Computed values

crystal  symmetry  case  theory  remark  atomic volume [Å³/atom]  experiment
NbTiSb  I4/mmm, No. 139  -  DFT (PBEsol)  -  19  -
ZrMoV2N4  P-6m2, No. 187  -  r2SCAN meta-GGA  -  10  -
Ga5CoU  P4/mmm, No. 123  (001) plane strained biaxially by +0.5%  PET-MAD-S 1.6 (machine-learned potential)  -  17  unstrained Ga5CoU (P4/mmm): volume 17.24 Å³/atom (diffraction)
IF5  Cmc21, No. 36  3 GPa  rev-vdW-DF2  -  14  IF5 (C2/c) at ambient pressure: volume 15.91 Å³/atom (diffraction)
Al2NbV3N2  P3m1, No. 156  (11-20) plane strained biaxially by +1.5%  PET-OMat-S (machine-learned potential)  -  13  -
Cd2SeTe  P3m1, No. 156  -  PET-OMAD-S (machine-learned potential)  -  31  -
CdBaAsF  P4/nmm, No. 129  -1.5% uniaxial deformation along [001]  DFT-LDA  -  22  -
Sr3Pb3N2Bi2  P-3m1  at 3 GPa  DFT (PBEsol)  -  25  -
InSc2S  R3m, No. 160  -  MACE-MPA-0 (machine-learned potential)  -  21  -
Mn2RuV  P4/mmm, No. 123  -  PET-OMat-S (machine-learned potential)  not the ground state  13  -
CdPbSSe  R-3m, No. 166  -  DFT (PBEsol)  -  24  -
Cu2InSb  P4/mmm, No. 123  -  r2SCAN meta-GGA  -  20  -
Zr3Ni4Ge2Si2  Immm  -  r2SCAN meta-GGA  -  15  -